Ba2SnRuO6 [P4/mmm] by PBEsol => mean density of states in a window of roughly ±0.2 eV centred on EF 0.350 states/eV per atom, spin polarization P close to the Fermi level -50.46 %, largest atomic spin magnetic moment 1.434 Bohr magnetons
B1 AgBr, (111)-plane biaxial strain: +0.5% by PBEsol => lattice parameter a 5.679 Å, mass per unit volume 6.811 g/cm³, average distance from each atom to its closest neighbor 2.839 Å, minimum first-shell coordination distance d_min of Ag 2.839 Å, maximum distance from Ag to its first-shell neighbors 2.839 Å, strain along the (111) plane normal -0.776 % [lab value: unstrained AgBr (Fm-3m): density 6.47 g/cm³ (single crystal, 293 K); unstrained AgBr (cubic, Fm-3m): a = 5.78 Å]
rhombohedral Sb, +2.25% (0001) biaxial strain, out-of-plane dimension fixed by PBEsol (remark: without LO-TO splitting) => top zone-centre optical mode 134 1/cm [lab value: Sb (R-3m): highest zone-centre phonon 150 cm⁻¹ (at room temperature, by Raman spectroscopy, on crystalline antimony of 99.999% purity)]
Ti2SiGeN4O2 [P1], (001)-plane biaxial strain: +1% by PBE (remark: doubtful) => effective mass of electrons 2.85 m_0
Fe12Pt3Pd [I4/mmm], -1% uniaxial strain along [001] by EAM (force field) => E_strained − E_unstrained 0.096 meV atom⁻¹, σ (uniaxial, tension positive) -0.218 GPa
PbMnCl2I2, two-dimensional crystal, in-plane strain: +4.8%, biaxial by HSE03 => ionization potential 6.9 eV
Al3GaP4 [P-43m] by PET-MAD-S 1.6 (machine-learned potential) => formation enthalpy -0.7 eV per atom
cubic perovskite CsCdF3 [Pm-3m] by r2SCAN => volume per atom 18 Å³ per atom
Bi8Te9 [R-3m], +2.25% strain along [11-20], no Poisson relaxation by PBE+D3(BJ) => E_strained − E_unstrained 3.832 meV atom⁻¹, σ (uniaxial, tension positive) 1.581 GPa
PbHfCSn [P3m1] by PBE (remark: doubtful: it includes the strain energy of another functional's geometry) => formation enthalpy 0.1 eV per atom
Cu3TaSe4 [P-43m] by HSE06 => theoretical VBM–CBM gap 2.5 eV [lab value: band gap 2.36 eV (powder, optical measurement)]
GaAl3As4 [Pmm2] by PBEsol => Hill shear modulus 39.91 GPa, VRH-averaged elastic modulus E 101.1 GPa, polycrystalline Poisson's ratio ν (Hill average) 0.266, empirically predicted hardness HV 6.027 GPa, polycrystalline P-wave velocity 5.551 km/s
LiHF2 [R-3m] by PBEsol => mass per unit volume 2.269 g/cm³, average distance from each atom to its closest neighbor 1.361 Å, lattice parameter a 2.976 Å, unit-cell parameter c 13.15 Å, avg. NN distance at the Li site (6 neighbors) 2.013 Å [lab value: density 2.22 g/cm³, a = 3.003, c = 13.186 Å (CsCl2I type)]
MgFe2O4 [I4_1/amd] by SCAN => largest atomic spin magnetic moment 4.103 Bohr magnetons [lab value: MgFe2O4 (spinel, Fd-3m): ordered moment 2.48 μB (for Fe, Fe3+ on octahedral B site, 14 mol% Mg on A sites, neutron diffraction)]
YAlO3 [R-3c], (0001)-plane biaxial strain: -1.5% by HSE06@PBE => theoretical smallest direct gap 7.095 eV
GaAl2As3 [P3m1] by RPBE => compression modulus 62 GPa
Ba2SnTiO6 [P4/mmm], +4.5% (001) biaxial strain, out-of-plane dimension fixed by PBE (remark: doubtful) => maximum distance from Ti to its first-shell neighbors 2.082 Å
Co3SeSi2S [R3m] by PBE => volume per atom 13 Å³ per atom
PdMoTe4 [P-3m1] by SevenNet-0 (machine-learned potential) (remark: doubtful: it includes the strain energy of another functional's geometry) => formation enthalpy -0.3 eV per atom
Hf2Zr3Ti3Si8 [Pmm2] by r2SCAN => volume per atom 17 Å³ per atom
SeS [P2], at 1.5 gigapascals by revPBE+D3 => theoretical VBM–CBM gap 0.6 eV
InAlN2 [Cm], +3.6% [010] uniaxial strain by LAK => hole conductivity effective mass (directional harmonic mean) 0.591 m_0
Rb4HCl3 [Imma] by PET-OMat-S (machine-learned potential) => volume per atom 36 Å³ per atom
AlMoGeN [P-6m2], at 1.5 gigapascals by LDA => volume per atom 13 Å³ per atom